Computed values

1. intermetallic Co<sub>3</sub>Ga [I4/mmm]: PBEsol electronic density of states near the Fermi level (within about 0.4 eV) 1.200 states/eV per atom, spin polarization around the Fermi energy -63.88 %, Γ-point frequency of the computational cell's topmost phonon branch 289.2 cm^-1, maximum local spin moment 1.705 Bohr magnetons
2. Na<sub>2</sub>CaSbH [P4/mmm]: LDA average electron effective mass 0.36 mₑ
3. intermetallic Rh<sub>3</sub>Zn [Pmmm]: r²SCAN room-temperature resistivity 16.9 μΩ·cm
4. gallium sulfide GaS [C2/m]: rVV10 mean atomic volume 22.4 Å³ per atom [expt.: GaS (P63/mmc): volume = 21.57 Å³/atom (diffraction)]
5. Sn6SiO8 [F-43m]: PBEsol (remark: doubtful: the cells may differ in a second way, such as a distortion that only some of them made, so their differences needn't come from the stated change) n<sub>avg</sub> (long-wavelength limit, mean over directions) 2.391
6. cesium gold chloride CsAuCl<sub>6</sub> [R-3]: PET-MAD-S 1.6 (machine-learned potential) mean atomic volume 29.6 Å³ per atom
7. scandium yttrium aluminum nitride Sc<sub>2</sub>YAl<sub>2</sub>N<sub>5</sub> [R3m], +1.5% biaxial strain in the (0001) plane: PBEsol minimum optical phonon frequency ω<sub>min</sub> at the Γ point (imaginary modes negative) 111.0 cm^-1
8. hafnium titanium oxide Hf<sub>3</sub>TiO<sub>8</sub> [C2/m]: PBEsol (remark: without LO-TO splitting) ω<sub>max</sub>(Γ) 792 cm^-1